Computed values

Crystal	Symmetry	System	observed	Theory	Remark	Result
Ti2CoS4	C2/m, #12	(010) surface, thickness t = 5.0 Å	-	r2SCAN	doubtful	workfunction 5.00 eV
LaN2	Fm-3m, #225	(110) surface, thickness t = 4.1 Å	-	LDA	doubtful: it includes the strain energy of another functional's geometry	surface energy σ -1.81 J m⁻²
CuNiPdLa2	P21/m, #11	(010) surface, thickness t = 6.2 Å	-	HSEsol	-	computed energy gap 0.00 eV
Au3Nb13	Pmmm, #47	neutral vacancy on the Au sublattice (V_Au) (site 1 of 2), 32-atom host supercell	-	PBEsol	-	average DOS within approximately ±0.4 eV of the Fermi level 1.112 states/eV per atom
D022 NbAl3	I4/mmm	W substituting for Al (site 2 of 2), 1 in 27	-	MACE-MPA-0 (machine-learned potential)	-	substitution energy E_sub 1.82 eV
Ni4CoSc5	P4/mmm, #123	-	-	HISS	-	average DOS within approximately ±0.2 eV of the Fermi level 0.364 states/eV per atom; spin polarisation in the vicinity of the Fermi level 31.11 %; largest atomic spin magnetic moment 1.488 μ_B
SrCO3	Ama2	(110) surface, 10.7 Å film	-	HISS	doubtful: it includes the strain energy of another functional's geometry	surface energy σ 0.33 J m⁻²
C-type yttrium sesquioxide	-	vanadium at the Y position (site 1 of 2), on 1 of 16 sublattice sites	-	PBEsol	-	total spin magnetic moment of the cell 2 μ_B; largest atomic spin magnetic moment 1.649 μ_B
ordered Hf2Se0.5S0.5	P-6m2, #187	Cl at the S position (Cl_S), on 1 of 4 sublattice sites	-	MS-PBEl	doubtful: it includes the strain energy of another functional's geometry	substitution energy E_sub 2.04 eV
HfTiPt2Se8	C2	-	-	TASK	-	computed Eg^dir 1.027 eV
C14 Cr2Ti	-	(10-10) surface, thickness t = 12.5 Å	-	r2SCAN	-	average DOS within approximately ±0.2 eV of the Fermi level 0.950 states/eV per atom
ordered Ta5Ge2.5Si0.5	F222, #22	-	-	HSE06	-	average DOS within approximately ±0.4 eV of the Fermi level 0.305 states/eV per atom
Hf4C2AsSe	P-6m2	-	-	PBEsol	-	wavenumber of the lowest-lying optical phonon at the Brillouin zone centre (negative if imaginary) 77.58 cm⁻¹
TaZrC2	P4/nmm, #129	(001) surface, thickness t = 9.1 Å	-	HISS	-	computed energy gap 0.00 eV
AlAgNaBS4	C2, #5	-	-	r2SCAN	doubtful: the cell and its end members may not have kept one structure	ΔE_mix vs. I-4 Ag2AlBS4 and I-4 Na2AlBS4 29.13 meV/atom
M-yttrium orthotantalate	C2/c, #15	Te at the Ta position (Te_Ta), on 1 of 4 sublattice sites	-	r2SCAN	-	length of lattice vector a 7.009 Å; cell length b 11.00 Å; unit-cell parameter c 5.096 Å; average distance from the impurity site to the 4 nearest atoms 1.957 Å; atomic volume change ΔΩ/Ω0 1.431 %
Ga2AgPd6	Fmmm, #69	-	-	HSE06	-	average DOS within approximately ±0.4 eV of the Fermi level 0.262 states/eV per atom
La2Sb	Pnma	(110) surface, 8.1 Å film	-	r2SCAN	-	surface energy σ 0.76 J m⁻²
Fr2CdSe2	Ibam	neutral Cd vacancy, 30-atom cell, from the pure elements	-	PBEsol	-	energy of formation 3.27 eV
InTe	C2/m	neutral Te vacancy (site 2 of 3), 36-atom cell	undoped InTe (tetragonal TlSe-type, I4/mcm): band gap = 0.4 eV (77 K, scanning tunnelling spectroscopy)	r²SCAN+D4	-	computed widest DOS gap near the Fermi level EF 0.707 eV; computed occupied-unoccupied gap 0.707 eV
TaPt2SeS4Te	Cm	-	-	LDA	doubtful: it includes the strain energy of another functional's geometry	ΔE_mix vs. Cm TaPt2Se5Te and Cm TaPt2S5Te -17.69 meV/atom
Mg2C	Fm-3m	Pd substituting for Mg, 3.85% Pd	-	DSH	-	computed widest DOS gap near the Fermi level EF 0.840 eV; computed occupied-unoccupied gap 0.460 eV; total spin magnetic moment of the cell 2 μ_B; largest atomic spin magnetic moment 0.488 μ_B
InAl2As3	P3m1	neutral Al vacancy (site 4 of 4), 36-atom cell, from the pure elements	-	HSE06	doubtful: it includes the strain energy of another functional's geometry	energy of formation 3.71 eV
In2Ag4Au3	C2/m, #12	-	-	HSE06	-	average DOS within approximately ±0.2 eV of the Fermi level 0.263 states/eV per atom